DFT results

titanium orthosilicate(010) surface [No. 65], 15.9 Å slab by DFT (PBE) -> mean nearest-neighbour (NN) spacing 1.830 angstrom, extent of the slab's atomic coordinates along the surface normal 15.13 angstrom, minimum interatomic distance 1.710 angstrom
Hf2Ge [No. 140], neutral O interstitial, simulation box of 24 atoms by DFT (PBEsol) -> density of electronic states g(E) within roughly 0.4 eV on either side of the Fermi level 0.430 states/eV per atom
Ga2AlAs3(010) surface [No. 44], 12.2 Å slab by PBEsol+D3(BJ) -> E_vac − E_CBM 4.21 eV
SnGeO4(001) surface [No. 14], 9.8 Å slab by PBE+D3(BJ) -> valence band maximum below the vacuum level 7.50 eV
hcp metallic silver [No. 194], neutral O interstitial, 36-atom cell, μi = μi(pure element) by DFT (PBE) (remark: doubtful: it includes the strain energy of another functional's geometry) -> defect formation enthalpy ΔHf 0.61 eV
PtSeTe [No. 156], Bi-for-Te substitution, 1/9 substitution by DFT (PBE) -> density of electronic states g(E) within roughly 0.4 eV on either side of the Fermi level 0.300 states/eV per atom
In5Ga3O12 [P1] by HSE06@PBE -> calculated bandgap 2.57 eV
NbWTe3Se, two-dimensional crystal by DFT (r2SCAN) (remark: doubtful: it includes the strain energy of another functional's geometry) -> heat of formation -0.38 eV atom⁻¹
TaSiC2 [No. 156], neutral Si-site vacancy (site 2 of 4), 48-atom cell, μi = μi(pure element) by DFT (PBE) (remark: doubtful: it includes the strain energy of another functional's geometry) -> defect formation enthalpy ΔHf 6.54 eV
GeSi2N4 [No. 11], neutral Si-site vacancy (site 1 of 2), 28-atom cell, μi = μi(pure element) by SCAN (remark: doubtful: it includes the strain energy of another functional's geometry) -> defect formation enthalpy ΔHf 11.72 eV
Co, (111) film, about 10 Å thick, with Ru for the outermost Co by DFT-LDA -> density of electronic states g(E) within roughly 0.2 eV on either side of the Fermi level 1.414 states/eV per atom, spin polarization near the Fermi level -25.54 %, maximum atom-resolved spin moment 1.593 Bohr magnetons
WSeS [C2/m], sheet, 1 layer by PBE0@PBE -> calculated bandgap 3.00 eV; vs expt.: WSeS (P3m1): optical gap = 1.84 eV (film, 1 layer, photoluminescence band centre)
MgCu2 [Fd-3m], neutral Cu-on-Mg antisite, 24-atom cell by DFT (PBE) -> density of electronic states g(E) within roughly 0.4 eV on either side of the Fermi level 0.365 states/eV per atom
HfZrTi2W8 [No. 156], neutral Ti-site vacancy (next to 1 Hf, 3 Ti and 12 W), 36-atom cell, μi = μi(pure element) by SevenNet-0 (machine-learned potential) -> defect formation enthalpy ΔHf 4.54 eV
CuPt-ordered InGaSb2(11-20) surface, 4.5 Å slab by DFT (PBEsol) -> E_vac − E_CBM 3.83 eV
Zn2SnGeN4 [No. 7], Ga-for-Ge substitution, 1/4 substitution by DFT (PBE) -> lattice parameter a 5.408 angstrom, cell length b 5.717 angstrom, unit-cell parameter c 8.555 angstrom, average bond length at the dopant site (4 nearest neighbors) 1.958 angstrom, atomic volume change ΔΩ/Ω0 0.235 %
CuZn [R-3m], (11-20) surface, 6.5 Å film by DFT (PBEsol) -> density of electronic states g(E) within roughly 0.2 eV on either side of the Fermi level 0.417 states/eV per atom
C15 ZrV2 by vdW-DF-cx -> density of electronic states g(E) within roughly 0.4 eV on either side of the Fermi level 1.750 states/eV per atom
Fe5Co2Ni3 [No. 10], Pt-for-Fe substitution (site 2 of 3), x_Pt = 20% by SCAN -> density of electronic states g(E) within roughly 0.4 eV on either side of the Fermi level 0.742 states/eV per atom, spin polarization near the Fermi level -59.00 %, total magnetic moment per cell 17.23 Bohr magnetons, maximum atom-resolved spin moment 2.971 Bohr magnetons
SnGe5 [No. 156], neutral Sn-site vacancy, simulation box of 24 atoms by LAK -> density of electronic states g(E) within roughly 0.4 eV on either side of the Fermi level 0.203 states/eV per atom
β-niobium subnitride(11-20) surface, 10.5 Å slab by DFT-LDA -> surface energy γ 3.44 J/m^2
sinoite (disilicon dinitride oxide), (010) facet, 8.3 Å slab by vdW-DF-cx -> E_vac − E_CBM 3.74 eV
Nb3CN2 [No. 155], neutral C-site vacancy, 24-atom cell, μi = μi(pure element) by DFT-LDA -> defect formation enthalpy ΔHf 1.87 eV
CdHgSe2 [P3m1], neutral Se vacancy (next to 3 Cd and 1 Hg), 36-atom cell, from the pure elements by PET-OMAD-S+D3(BJ) (machine-learned potential) -> defect formation enthalpy ΔHf 2.00 eV
BaCo2P2O8 [No. 148] by DFT (PBE) -> net magnetic moment μ 0.46 μ_B/atom
CrCdSTe(11-20) surface [No. 156], 7.6 Å slab by MACE-MPA-0 (machine-learned potential) -> surface energy γ 0.22 J/m^2
CdBrI [P3m1], sheet, 4 layers by HSE06@PBE (remark: doubtful) -> valence band maximum below the vacuum level 7.08 eV
cubic spinel trigermanium tetranitride, S-for-N substitution, 1/16 substitution by PBE+D3(BJ) (remark: doubtful: it includes the strain energy of another functional's geometry) -> ΔE_sub 2.13 eV
fergusonite lanthanum orthoniobate by DFT (PBE) -> calculated bandgap 3.57 eV; vs expt.: band gap = 4.35 eV (monoclinic fergusonite, powder, UV-vis diffuse reflectance)
gold, thin (001)-oriented layer, roughly 12 Å in thickness, outermost Au sites occupied by Nb by LDA (VWN) -> density of electronic states g(E) within roughly 0.2 eV on either side of the Fermi level 1.456 states/eV per atom
La2PtAuAl6 [Cm] by DFT (PBEsol) -> volume 20.2 A^3/atom
SnBiSbTe4 [No. 160], two-dimensional crystal, 1L by rev-vdW-DF2 -> calculated smallest valence-to-conduction band gap at the same k-point 0.858 eV